DFT results

Formula; Space group; System; Functional; Result; measured
Zr2S2SeTe; P3m1, #156; -; rev-vdW-DF2; volume per atom 25.3 Å³ per atom; -
Hf2NbMo3; R-3m, #166; -; PET-OMAD-S (machine-learned potential); volume per atom 18.0 Å³ per atom; -
Mg2SnO4; Cmc21; at 5 GPa; r²SCAN+D3(BJ); volume per atom 10.2 Å³ per atom; -
LuAlCl6; C2, #5; -; HSE06+D3; average Lu-site bond length (6 nearest neighbors) 2.594 Å; -
SrMg3Ag2; P6/mmm, #191; -; r²SCAN; "electronic density of states near the Fermi level (within about 0.2 eV) 0.498 states/eV per atom; intraband plasma frequency ωp (isotropic average) 5.867 eV; Drude plasma frequency for light polarized in the basal plane 5.187 eV; ħω_p,c 7.034 eV; ⟨ρλ⟩ (orientational average) 12.47 10⁻¹⁶ Ω m²; basal-plane ρλ 14.84 10⁻¹⁶ Ω m²"; -
TaWTiC3; R3, #146; -; r²SCAN+SOC; electronic density of states near the Fermi level (within about 0.2 eV) 0.815 states/eV per atom; -
CuGaW2O6; R3, #146; -0.8% (0001) biaxial strain; r²SCAN; "electronic density of states near the Fermi level (within about 0.2 eV) 0.505 states/eV per atom; E_strain 1.332 meV atom⁻¹; average in-plane normal stress (+ tensile, − compressive) -2.668 GPa"; -
Al3PAs2; P6_3mc, #186; uniaxial strain ∥ [1-100]: -3%; HSE; theoretical lowest direct bandgap 2.637 eV; -
La2ZnPtO6; R-3, #148; -; GGA-PBEsol; me* 1.45 m0; -
WMoS4; P-6m2; -; rev-vdW-DF2; lowest zone-center optical phonon frequency (negative if imaginary) 28.76 cm⁻¹; -
InGa3Te2Se2; R3m, #160; +1% (0001) biaxial strain; r²SCAN+D4; "E_strain 1.641 meV atom⁻¹; average in-plane normal stress (+ tensile, − compressive) 0.899 GPa"; -
Cu5Al3; Cmmm, #65; -; DFT-LDA; volume per atom 12.0 Å³ per atom; -
AgYSn2; P4/mmm, #123; -; r²SCAN; volume per atom 23.5 Å³ per atom; -
Mg2CdHgZnS5; Cm, #8; -; GGA-PBEsol; "transverse acoustic velocity vT in polycrystalline form 2.139 km s⁻¹; Debye characteristic temperature from elastic data 252.9 K"; -
BaPtAlSn2; Imm2, #44; -; optB88-vdW; volume per atom 26.8 Å³ per atom; -
B2 ScIr; -; -; r²SCAN; volume per atom 16.7 Å³ per atom; volume 16.48 Å³/atom (diffraction)